formula; symmetry; case; experiment; method; remark; result
ordered AlSb0.75As0.25; I-42m; -; -; r2SCAN+rVV10; -; magnetization M 0.00 μB/atom
ZnBe3Te4; P63mc; -; -; DD-r2SCANH with spin-orbit coupling; -; E_g^dir − E_g (DD-r2SCANH) 0.00 eV
sodium trititanate (Na2Ti3O7); P21/m; -; volume = 12.16 Å³/atom (diffraction); HSE; -; V/N 12.1 A^3/atom
Ge5NbOF15; P1; (100) surface; -; r2SCAN+rVV10; -; surface energy γ 0.43 J/m^2
Ni7Ga2O10; P-1; (1-13) surface; -; r²SCAN; -; ionisation energy 4.88 eV
(403) K15Sc7Ir8O30 surface; C2/m; -; -; r²SCAN; may be polar; surface energy γ 0.92 J/m^2
(102) TaNb2O6 surface; P42/mnm; -; -; GGA-PBEsol; -; vacuum work function 3.99 eV
BaY2Hf3Te3; I4/mmm; -; -; r²SCAN; -; bulk modulus K 58 GPa
CoNiSi2; R3; -; -; r²SCAN; -; bulk modulus K 228 GPa
ordered Hg0.5Cd0.5Te0.5S0.5; R3m; -; -; HSE06+D3; -; calculated bandgap 0.37 eV
CsHf6Zr3N12; P-31m; -; -; r²SCAN; -; calculated bandgap 0.00 eV
Rb5Gd2Sc3O10; Cmcm; -; -; an estimate of Ce³⁺'s light (r2SCAN+U ΔSCF and a learned potential's force constants, scaled to measurement); -; estimated photon energy of 5d → 4f emission from trivalent cerium 1.85 eV
SrScSb; P4/nmm; -; -; r2SCAN+rVV10; -; "G-modulus 29 GPa; elastic modulus 73 GPa"
(001) Ti2Mo3S surface; P4/nmm; -; -; rev-vdW-DF2; -; surface energy γ 0.28 J/m^2
Dy2MgHfO6; P21/c; -; -; DD-RSH-CAM; 4f levels left out; calculated bandgap 7.83 eV
KTlYInSe4; P2/m; -; -; r²SCAN; -; "density ρ 5.56 g/cc; formation energy ΔE_cp relative to the most competing phases 53 meV atom⁻¹; cohesive energy 3.76 eV per atom"
CuMo3Te6; P3m1; -; -; r2SCAN+rVV10; -; V/N 24.2 A^3/atom
indium(I) bromide (InBr); Cmcm; -; density = 4.96 g/cm³ (orthorhombic); optB86b-vdW; -; "density ρ 5.10 g/cc; formation energy ΔE_cp relative to the most competing phases -40 meV atom⁻¹"
monoclinic lanthanum tantalate; -; -; -; r²SCAN; -; bulk modulus K 97 GPa
RbSn2CN3H6Br6; R3; -; -; HSE; -; "calculated min. direct gap 3.34 eV; calculated band gap including spin-orbit coupling 3.10 eV"
LiCu2PS4; Pmn21; -; -; HSE; -; calculated bandgap 2.37 eV
AlSbI4Br2; P-1; -; -; r2SCAN+rVV10; -; bulk modulus K 11 GPa
(111) Li2Pt3P surface; P4332; -; -; r²SCAN; on the Li2Pt3P side of (111), with the saddle 0.66 eV below the gas; r2SCAN activation energy for H2O dissociation from the gas phase 0.00 eV
alpha-PbO2-type germanium dioxide; -; -; bulk modulus = 256 GPa (powder, diamond-anvil X-ray diffraction); r²SCAN; -; bulk modulus K 263 GPa
(110) Hf3NiPt2 surface; Pnma; spin-unpolarized; -; r²SCAN; -; vacuum work function 3.88 eV
(210) BeGeN2 surface; Pna21; -; -; r²SCAN; may be polar; surface energy γ 2.33 J/m^2
(112) CuBSe2 surface; P-4m2; -; -; r2SCAN+rVV10; -; ionisation energy 4.97 eV
HgGaF5; C2/c; -; -; r2SCAN+rVV10; -; "density ρ 6.49 g/cc; formation energy ΔE_cp relative to the most competing phases 41 meV atom⁻¹; cohesive energy 3.53 eV per atom"
Ag2TeO2F4; Pbcn; -; -; r²SCAN; -; magnetization M 0.00 μB/atom
Zr21Si6C6N22; P-3m1; -; -; r²SCAN; -; "G-modulus 179 GPa; elastic modulus 433 GPa"
lead dioxide (PbO2); Pa-3; -; PbO2 (β, P42/mnm): optical gap = 1.7 eV; HSE; -; calculated bandgap 2.24 eV
actinium sulfide (Ac2S3); I-42d; -; -; HSE; -; E_f -2.42 eV per atom